{"formula": "Be4SbAsN6", "sg": "Cm", "xc": "r2SCAN meta-GGA", "average electron effective mass [m0]": 0.42}
{"formula": "CsPd2F5", "sg": "C2/c", "case": "neutral H at an interstitial site, 32-atom supercell", "xc": "r2SCAN+D3(BJ)-ATM", "density of states N(E) averaged over approximately EF ± 0.4 eV [states/eV per atom]": 0.249}
{"formula": "PtPd12Bi3", "sg": "P4/mmm", "case": "neutral Pt on the Pd site (site 3 of 5), 32-atom simulation cell, with respect to the elemental phases", "xc": "optB88-vdW", "remark": "doubtful: it includes the strain energy of another functional's geometry", "ΔEf [eV]": 0.4}
{"formula": "ScPt2Zn3", "sg": "P6/mmm", "xc": "HSE06 hybrid DFT", "density of states N(E) averaged over approximately EF ± 0.4 eV [states/eV per atom]": 0.407}
{"formula": "Al3GaAs4", "sg": "P-43m", "xc": "PET-MAD-S 1.6 (machine-learned potential)", "volume per atom [Å^3/atom]": 23}
{"formula": "HfZr3Au2", "sg": "P4mm", "case": "(110) surface, 9.2 Å film", "xc": "HSE06 hybrid DFT", "computed energy band gap [eV]": 0.0}
{"formula": "Pd4Te(110) surface", "sg": "P-421c", "case": "15.2 Å thick layer", "xc": "HISS", "density of states N(E) averaged over approximately EF ± 0.2 eV [states/eV per atom]": 0.467}
{"formula": "hexagonal cesium cadmium tribromide", "xc": "PBE0-1/3", "computed widest DOS gap near the Fermi level EF [eV]": 5.515, "computed electronic gap between occupied and empty levels [eV]": 5.515, "experiment": "optical gap = 4.1 eV (experimental value quoted from earlier work)"}